DFT results

DFT (PBEsol) gives a sheet of SnO (+2% uniaxial strain in its plane, at right angles to a shortest lattice vector) a cell parameter a of 3.338 Å, a nearest-neighbor distance averaged over all atoms of 2.129 Å, a geometric thickness (center to center of the outermost atoms) of 2.663 Å, a shortest Sn–neighbor distance in the first coordination shell of 2.129 Å, a longest center-to-vertex distance in the Sn coordination polyhedron of 2.159 Å and an in-plane strain perpendicular to the loading direction of -0.300 %. In the lab, LuRu3C (Pm-3m) shows a = 4.106 Å (powder). DFT (r2SCAN) gives LuRu3C (space group Pm-3m) a cell parameter a of 4.106 Å, a crystal density of 11.76 g/cm³, a nearest-neighbor distance averaged over all atoms of 2.223 Å, a shortest Lu–neighbor distance in the first coordination shell of 2.903 Å and a longest center-to-vertex distance in the Lu coordination polyhedron of 2.903 Å. DFT (LDA) predicts that Fe7Ni (space group Im-3m, No. 229) has a magnetization M of 2.14 μB per atom. PET-OMat-S (machine-learned potential) gives Co9Mn5 (space group P3m1, No. 156) a modulus of rigidity (Hill average) of 116.0 GPa, an E_VRH of 225.1 GPa, a C11 of 237.0 GPa, a C12 of 7.29 GPa, a C13 of -28.84 GPa and a C33 of 264.5 GPa. HSE06@PBE predicts that Hf4ZrS2Se8 (space group P-3m1, No. 164) has a calculated direct gap Eg,dir of 2.133 eV. DFT (PBE) gives Hf3ZrO8 (space group P-4m2) a ΔEf of -3.49 eV per atom. PET-OMat-S+D3(BJ) (machine-learned potential) predicts that TaNb2VO10 (space group Pm) (-2.25% biaxial strain in the (001) plane) has an energy difference ΔE with respect to the unstrained lattice of 9.638 meV/atom and an average in-plane stress (tensile positive) of -5.250 GPa. PBE0 predicts that Mg2ZnO3 (space group P-3m1, No. 164) (-1.2% [0001] uniaxial strain) has a calculated direct gap Eg,dir of 5.609 eV. PET-OMat-S (machine-learned potential) gives Li2Sr6SbAsO12 (space group R-3, No. 148) (biaxially strained by +0.8% in the (11-20) plane) an energy difference ΔE with respect to the unstrained lattice of 0.990 meV/atom and an average in-plane stress (tensile positive) of 1.373 GPa. PBE+D3(BJ) gives CsLuS2O8 (space group C2/m, No. 12) (biaxially strained by +0.5% in the (100) plane) (remark: doubtful) a direction-averaged hole mass mh (harmonic mean) of 4.038 m_0. PET-OMat-S (machine-learned potential) predicts that CoAl5 (space group P2/m, No. 10) (remark: without LO-TO splitting) has a highest optical phonon frequency at Γ of 395 1/cm. PET-OMAD-S (machine-learned potential) gives W2MoSi6 (space group C222, No. 21) (biaxially strained by +0.5% in the (100) plane) a V/N of 13.4 Å³ per atom. MACE-MPA-0 (machine-learned potential) predicts that Mg2Zn3O5 (space group R3m) has a lowest Γ-point phonon frequency excluding acoustic modes (imaginary reported as negative) of 62.93 1/cm. PBE+U predicts that Gd2CdO2Se2 (space group P42/nmc) has a ΔEf of -2.64 eV per atom. Measurements on MgGeN2 (Pna21) find a band gap of 4.28 eV (film, optical transmittance). DFT (PBE) predicts that MgGeN2 (space group P3m1, No. 156) has a calculated direct gap Eg,dir of 0.272 eV. PET-MAD-S 1.6 (machine-learned potential) predicts that SrMg2Pb (space group P4/mmm, No. 123) (remark: doubtful: it relaxed to a cell whose proportions differ from the given one's by over 8%) has a ΔEf of -0.10 eV per atom.